orthorhombic Hf2IrPtSi2 [Pmc21], neutral silicon on the iridium site, 24-site supercell, all Δμ = 0 relative to the elemental phases / PET-MAD-S 1.6 (machine-learned potential) / E_f 2.15 eV
orthorhombic Ti3N2O3 [Cmcm] / PBEsol / cell parameter a 3.808 Å / lattice constant b 9.700 Å / lattice parameter c 9.784 Å
cubic Cs2SiF6 [Fm-3m], neutral missing cesium atom, 36-site supercell, all Δμ = 0 relative to the elemental phases / PET-OMat-S (machine-learned potential) / E_f 4.85 eV
HfZrN2 [P4/mmm], under +1% of biaxial strain in the (001) plane / r2SCAN / DOS near E_F (about ±0.4 eV) 0.302 states/eV per atom
cubic Ba3CaTi4O12 [Im-3m] / SevenNet-0 (machine-learned potential) / ΔH_f -3.12 eV atom⁻¹
CuInTe2 [I-42d], (110) surface, 6.7 Å film / PET-OMat-S (machine-learned potential) / surface energy per unit area 0.28 J/m2
monoclinic Sb4Se3Te3 [Pm] / PBE+D3(BJ) / cell parameter a 7.188 Å / lattice constant b 4.152 Å / lattice parameter c 10.05 Å
InGaN2 [P3m1], (11-20) surface, 8.4 Å film / HSE06@PBE / valence band maximum below the vacuum level 6.14 eV
cubic GaB3P4 [P-43m] / r2SCAN (remark: doubtful: it includes the strain energy of another functional's geometry) / ΔH_f -0.27 eV atom⁻¹
monoclinic BaSnS2 [P21/c] / r2SCAN / cell parameter a 6.142 Å / lattice constant b 12.30 Å / lattice parameter c 6.303 Å / mass density 4.495 g/cm³ / mean nearest-neighbor separation 2.707 Å / conventional-cell β 96.49 ° [experiment: a = 6.092, b = 12.162, c = 6.246 Å (monoclinic, P21/c setting, powder XRD, on the paper's own axes), density 4.6298 g/cm³ (monoclinic, X-ray density)]
In8Te4SeS3, sheet / PET-OMat-S (machine-learned potential) / ΔH_f -0.41 eV atom⁻¹
InAl2N3 [P3m1], (11-20) surface, 9.8 Å film / PBE0@PBE / valence band maximum below the vacuum level 6.39 eV